First-principles data

Crystal	Symmetry	Case	measured	Functional	Remark	Result
FeMn3	Pm-3m	-	-	GGA-PBE	doubtful	crystallographic density D$_{x}$ 8.652 g/cm^3; mean nearest-neighbour distance 2.465 Å; cell parameter a 3.486 Å; mean bond length between the Mn site and its 12 nearest neighbours 2.465 Å
Zn$_{2}$Ge$_{2}$Se$_{3}$Te$_{3}$	Cm	-	-	PBE+D3(BJ)	-	crystallographic density D$_{x}$ 5.668 g/cm^3; mean nearest-neighbour distance 2.519 Å; cell parameter a 14.29 Å; cell parameter along the b axis 3.533 Å; lattice constant c 10.50 Å; lattice angle β of the conventional cell 98.13 degrees
LiAlNCl	R3m	-	-	PBE+D3(BJ)	-	crystallographic density D$_{x}$ 2.903 g/cm^3; mean nearest-neighbour distance 2.131 Å; cell parameter a 3.112 Å; lattice constant c 17.06 Å; mean bond length between the Al site and its 3 nearest neighbours 1.896 Å
CsRbMnHgF$_{6}$	P4$_{2}$/mmc	-	-	GGA-PBEsol	doubtful	crystallographic density D$_{x}$ 5.719 g/cm^3; mean nearest-neighbour distance 2.273 Å; cell parameter a 6.244 Å; lattice constant c 8.757 Å
rhombohedral BaPtO2	R-3m	-	-	GGA-PBE	-	crystallographic density D$_{x}$ 6.319 g/cm^3; mean nearest-neighbour distance 2.070 Å; cell parameter a 4.450 Å; lattice constant c 16.75 Å; mean bond length between the Ba site and its 6 nearest neighbours 2.737 Å
HfZrSiPd	Pm	-	-	r²SCAN	-	crystallographic density D$_{x}$ 9.186 g/cm^3; mean nearest-neighbour distance 2.639 Å; cell parameter a 5.240 Å; cell parameter along the b axis 3.884 Å; lattice constant c 7.554 Å; lattice angle β of the conventional cell 108.1 degrees
PbSnO$_{3}$ (lead metastannate)	P4mm	-	PbSnO3 (phase not stated): density 8.1 g/cm³	rev-vdW-DF2	-	crystallographic density D$_{x}$ 8.879 g/cm^3; mean nearest-neighbour distance 2.152 Å; cell parameter a 4.102 Å; lattice constant c 4.155 Å; avg. 1NN shell distance (Sn site) 2.018 Å
TlCl (thallium chloride)	Pm-3m	-	density 7 g/cm³ (cubic, 293 K), a = 3.834 Å (CsCl type, 298 K)	GGA-PBE	-	crystallographic density D$_{x}$ 6.747 g/cm^3; mean nearest-neighbour distance 3.372 Å; cell parameter a 3.894 Å; smallest separation between any thallium atom and another atom 3.372 Å
YInN$_{2}$	R-3m	-	-	GGA-PBE	-	crystallographic density D$_{x}$ 6.927 g/cm^3; mean nearest-neighbour distance 2.398 Å; cell parameter a 3.425 Å; lattice constant c 32.81 Å; mean bond length between the Y site and its 6 nearest neighbours 2.417 Å
PbSi$_{6}$C$_{5}$Ge$_{2}$	R3m	-	-	GGA-PBEsol	-	crystallographic density D$_{x}$ 4.819 g/cm^3; mean nearest-neighbour distance 2.026 Å; cell parameter a 3.216 Å; lattice constant c 67.06 Å; mean bond length between the Pb site and its 4 nearest neighbours 2.171 Å
CuAuO$_{2}$	R-3m	-	-	GGA-PBE	-	crystallographic density D$_{x}$ 8.250 g/cm^3; mean nearest-neighbour distance 1.911 Å; cell parameter a 3.536 Å; lattice constant c 16.31 Å; mean bond length between the Au site and its 6 nearest neighbours 2.238 Å
CaMgAsBr	Pmm2	-	-	GGA-PBEsol	-	crystallographic density D$_{x}$ 2.883 g/cm^3; mean nearest-neighbour distance 2.673 Å; cell parameter a 4.641 Å; cell parameter along the b axis 4.744 Å; lattice constant c 5.736 Å; mean bond length between the Br site and its 4 nearest neighbours 2.854 Å
YCo$_{3}$AlSi	P6$_{3}$/mmc	-	-	GGA-PBE	-	crystallographic density D$_{x}$ 6.277 g/cm^3; mean nearest-neighbour distance 2.457 Å; cell parameter a 5.224 Å; lattice constant c 7.182 Å; mean bond length between the Co site and its 8 nearest neighbours 2.478 Å
BiVS$_{4}$	P-6m2	spins alternating (0001) planes	-	PBE+D3(BJ)	-	crystallographic density D$_{x}$ 5.345 g/cm^3; mean nearest-neighbour distance 2.569 Å
Sn$_{2}$ZrS$_{5}$Se	P3m1	-	-	PBE+D3(BJ)	-	crystallographic density D$_{x}$ 4.623 g/cm^3; mean nearest-neighbour distance 2.589 Å; cell parameter a 3.679 Å; lattice constant c 17.41 Å; mean bond length between the Sn site and its 6 nearest neighbours 2.609 Å
galena (lead sulfide)	-	started as R3m	density 7.61 g/cm³ (298 K), a = 5.936 Å (galena)	GGA-PBEsol	-	crystallographic density D$_{x}$ 7.730 g/cm^3; mean nearest-neighbour distance 2.951 Å; cell parameter a 5.902 Å; smallest separation between any lead atom and another atom 2.951 Å
ilmenite-type LiNbO3	R-3	-	a = 5.212, c = 14.356 Å (powder, Powder X-ray Rietveld refinement); LiNbO3 (trigonal, R3c): density 4.64 g/cm³ (X-ray density)	GGA-PBEsol	-	crystallographic density D$_{x}$ 4.456 g/cm^3; mean nearest-neighbour distance 1.936 Å; cell parameter a 5.193 Å; lattice constant c 14.16 Å; mean bond length between the Nb site and its 6 nearest neighbours 2.002 Å
Bi (bismuth)	P6$_{3}$/mmc	-	Bi (A7, R-3m): density 9.8 g/cm³ (293 K)	GGA-PBE	-	crystallographic density D$_{x}$ 10.97 g/cm^3; mean nearest-neighbour distance 3.524 Å; cell parameter a 3.524 Å; lattice constant c 5.883 Å; smallest separation between any bismuth atom and another atom 3.524 Å
wurtzite cadmium sulfide	P6$_{3}$mc	-	density 4.82 g/cm³ (hexagonal, 298 K), a = 4.135, c = 6.712 Å (wurtzite, 298 K, X-ray diffraction)	GGA-PBE	-	crystallographic density D$_{x}$ 4.632 g/cm^3; mean nearest-neighbour distance 2.561 Å; cell parameter a 4.189 Å; lattice constant c 6.817 Å; mean bond length between the S site and its 4 nearest neighbours 2.562 Å
Sc2GaAl3N6	Cm	-	-	GGA-PBE	-	crystallographic density D$_{x}$ 3.736 g/cm^3; mean nearest-neighbour distance 1.942 Å; cell parameter a 11.79 Å; cell parameter along the b axis 3.271 Å; lattice constant c 7.667 Å; lattice angle β of the conventional cell 102.6 degrees
Cd$_{3}$SSe$_{2}$	Immm	-	-	GGA-PBE	-	crystallographic density D$_{x}$ 6.443 g/cm^3; mean nearest-neighbour distance 2.794 Å; cell parameter a 3.992 Å; cell parameter along the b axis 5.665 Å; lattice constant c 12.02 Å; mean bond length between the Cd site and its 6 nearest neighbours 2.830 Å
TiNi (nitinol)	R-3m	at 9 GPa	TiNi (phase not stated) at ambient pressure: density 6.5 g/cm³ (shape-memory alloy)	GGA-PBEsol	-	crystallographic density D$_{x}$ 7.046 g/cm^3; mean nearest-neighbour distance 2.538 Å; smallest separation between any nickel atom and another atom 2.538 Å
PbTa$_{2}$O$_{6}$ (lead metatantalate)	R3	-	-	GGA-PBE	-	crystallographic density D$_{x}$ 8.720 g/cm^3; mean nearest-neighbour distance 2.037 Å; cell parameter a 10.70 Å; lattice constant c 11.50 Å; mean bond length between the Ta site and its 6 nearest neighbours 2.002 Å
TaC	P3m1	-	TaC (NaCl type, Fm-3m): density 14.5 g/cm³ (X-ray density)	GGA-PBE	-	crystallographic density D$_{x}$ 11.37 g/cm^3; mean nearest-neighbour distance 2.086 Å; cell parameter a 3.458 Å; lattice constant c 13.60 Å; mean bond length between the Ta site and its 4 nearest neighbours 2.093 Å
Zr$_{3}$GeSi$_{2}$N$_{8}$	Pm	-	-	GGA-PBEsol	-	crystallographic density D$_{x}$ 4.491 g/cm^3; mean nearest-neighbour distance 1.852 Å; cell parameter a 8.105 Å; cell parameter along the b axis 3.181 Å; lattice constant c 8.269 Å; lattice angle β of the conventional cell 116.8 degrees
VSn$_{3}$S$_{7}$Te	R3m	-	-	GGA-PBE	-	crystallographic density D$_{x}$ 4.267 g/cm^3; mean nearest-neighbour distance 2.516 Å; cell parameter a 7.690 Å; lattice constant c 17.31 Å; mean bond length between the V site and its 6 nearest neighbours 2.404 Å
YScO$_{3}$ (yttrium scandate)	R-3c	-	YScO3 (perovskite, Pnma): density 4.931 g/cm³ (from unit-cell volume)	r²SCAN	-	crystallographic density D$_{x}$ 4.822 g/cm^3; mean nearest-neighbour distance 2.106 Å; cell parameter a 5.647 Å; lattice constant c 13.61 Å; smallest separation between any scandium atom and another atom 2.086 Å
BaGe (barium monogermanide)	P6$_{3}$/mmc	started as wurtzite	-	DFT-LDA	-	crystallographic density D$_{x}$ 3.980 g/cm^3; mean nearest-neighbour distance 3.163 Å; cell parameter a 5.656 Å; lattice constant c 6.325 Å; smallest separation between any barium atom and another atom 3.163 Å
PbSi$_{7}$C$_{8}$	P3m1	-	-	GGA-PBE	-	crystallographic density D$_{x}$ 4.554 g/cm^3; mean nearest-neighbour distance 1.907 Å; cell parameter a 3.170 Å; lattice constant c 20.94 Å; mean bond length between the Pb site and its 4 nearest neighbours 2.177 Å
Ba$_{3}$HfSnO$_{7}$	I4mm	-	-	GGA-PBEsol	-	crystallographic density D$_{x}$ 7.313 g/cm^3; mean nearest-neighbour distance 2.236 Å; cell parameter a 4.157 Å; lattice constant c 21.58 Å; avg. 1NN shell distance (Ba site) 2.890 Å
MgPbC$_{2}$N$_{4}$	C2/m	-	-	GGA-PBE	-	crystallographic density D$_{x}$ 4.553 g/cm^3; mean nearest-neighbour distance 1.530 Å; cell parameter a 10.01 Å; cell parameter along the b axis 3.559 Å; lattice constant c 6.513 Å; lattice angle β of the conventional cell 101.6 degrees
Sc$_{2}$TaNbO$_{8}$	C2	-	-	GGA-PBE	-	crystallographic density D$_{x}$ 6.019 g/cm^3; mean nearest-neighbour distance 1.946 Å; cell parameter a 6.826 Å; cell parameter along the b axis 10.73 Å; lattice constant c 4.972 Å; lattice angle β of the conventional cell 131.9 degrees